Computed values

formula  symmetry  case  functional  remark  result  experiment
CdHfScZn  No. 99  -  HSE06  -  density of states within about 0.2 eV of the Fermi level 0.511 states/eV per atom; mean Fermi velocity 3.924 10⁵ m/s  -
Al₃Ni₄Zn  No. 123  -  r2SCAN  -  phonon-limited resistivity at 300 K 6.8 μΩ cm  -
CaS₂Sr  No. 166  -  r2SCAN  -  mean electron effective mass 0.42 m_e  -
Sr4PtPd  C2/m  -  PBEsol  without LO-TO splitting  highest zone-center phonon frequency 132 cm-1  -
CScZr₃  No. 221  on the lattice of ScZr3O  PBEsol  -  Drude plasma energy (mean over directions) 3.841 eV; resistivity times mean free path, ρλ (mean over directions) 12.22 10⁻¹⁶ Ω m²  -
CdNa₂SnTe₄  No. 82  -  MACE-MPA-0 (machine-learned potential)  -  volume 39.4 Å³/atom  -
PSi  No. 166  at 4.5 GPa  revPBE0  -  theoretical smallest direct gap 3.139 eV  PSi (Cmc21) at ambient pressure: band gap = 1.71 eV
Hf₄NiZn  No. 65  on the lattice of Hf4PdZn  HISS  -  density of states within about 0.2 eV of the Fermi level 0.308 states/eV per atom  -
BaB2SiTe6  P1  -  PBEsol  -  bulk modulus 31 GPa  -
MoHfTaC3  Imm2  -  HSE06  -  formation energy -0.55 eV/atom  -
Al₂Ga₂SSe₂Te₃  No. 1  -  HSE06  -  formation energy -0.65 eV/atom  -
Au2ZnSnTe4  I-42m  -  r2SCAN  -  formation energy -0.19 eV/atom  -
As₂Ga₃InSb₂  No. 38  at 8 GPa  PBEsol  -  volume 24.1 Å³/atom  -
AlV₂  No. 69  -  PET-MAD-S 1.6 (machine-learned potential)  -  volume 13.9 Å³/atom  -
Co₃PtSr₂  No. 166  -  MACE-MPA-0 (machine-learned potential)  -  shear modulus (Hill average) 32.88 GPa; Young's modulus (Hill average) 87.45 GPa; elastic constant C11 134.3 GPa; elastic constant C12 64.65 GPa; elastic constant C13 63.27 GPa; elastic constant C33 120.5 GPa  -
Ni₃S  No. 63  +3% biaxial strain in the (001) plane  r2SCAN  -  volume 11.6 Å³/atom  -
Rb2ZrF6  Fm-3m  -  PET-MAD-S 1.6 (machine-learned potential)  -  lowest optical phonon at the zone centre (negative if imaginary) -59.25 cm⁻¹  -
BrInO₄Sb₂  No. 123  -  MACE-MPA-0 (machine-learned potential)  -  lowest optical phonon at the zone centre (negative if imaginary) 47.61 cm⁻¹  -
In₃SbTe₄Zn  No. 1  -  HSE06  -  theoretical smallest direct gap 1.503 eV  -
bridgmanite (MgSiO3)  Pnma  -  rigid-ion Morse (force field)  -  volume 8.7 Å³/atom  volume = 8.12 Å³/atom (diffraction)
CaN₆Sr₂Zr₃  No. 12  -  r2SCAN  -  formation energy -1.62 eV/atom  -
InAl2NP2  Imm2  at 2 GPa  vdW-DF3-opt2  -  theoretical smallest direct gap 0.920 eV  -
Fe₅Ni  No. 123  -3% uniaxial strain along [001]  PBEsol  not the ground state  lowest optical phonon at the zone centre (negative if imaginary) 81.61 cm⁻¹  -
HfMo₄  No. 166  -  PBEsol  -  density of states within about 0.2 eV of the Fermi level 0.513 states/eV per atom; shear modulus (Hill average) 96.61 GPa; Young's modulus (Hill average) 254.9 GPa; elastic constant C11 357.5 GPa; elastic constant C12 168.5 GPa; elastic constant C13 183.9 GPa  -
GaGe2SbSe5  P3m1  -  optPBE-vdW  -  formation energy -0.28 eV/atom  -
CsCaScF6  P-6  -  PBEsol  -  elastic constant C33 171.0 GPa; elastic constant C44 39.94 GPa; Poisson's ratio (Hill average) 0.339; longitudinal speed of sound in a polycrystal 5.009 km/s; transverse speed of sound in a polycrystal 2.471 km/s; elastic Debye temperature 346.0 K  -
AlHf₂Nb  No. 123  -  rev-vdW-DF2  -  density of states within about 0.2 eV of the Fermi level 1.200 states/eV per atom; mean Fermi velocity 2.718 10⁵ m/s  -
AlCdSbSe  No. 160  -  WC  -  hole mass (harmonic mean over directions) 0.139 m_e  -
Ba₃Cl₂IP₃Sr₃  No. 8  -3.6% biaxial strain in the (001) plane  HSE06  -  lattice constant a 7.639 Å; lattice constant b 13.23 Å; lattice constant c 8.283 Å; density 4.026 g/cm³; mean distance to the nearest neighbour 3.065 Å; shortest distance from Cl to its first shell of neighbours 3.280 Å  -
NiTe₄V₂  No. 12  -  r2SCAN  -  mean distance from the Ni site to its 6 nearest neighbours 2.670 Å  -
FRuS  No. 156  -  rVV10  -  elastic constant C12 64.71 GPa; elastic constant C13 30.52 GPa; elastic constant C33 48.63 GPa; elastic constant C44 13.16 GPa; largest spin moment on one atom 0.361 μB; Poisson's ratio (Hill average) 0.308  -
Al2NP  Pmc21  -1% biaxial strain in the (010) plane  ωB97X  -  theoretical band gap 6.22 eV  -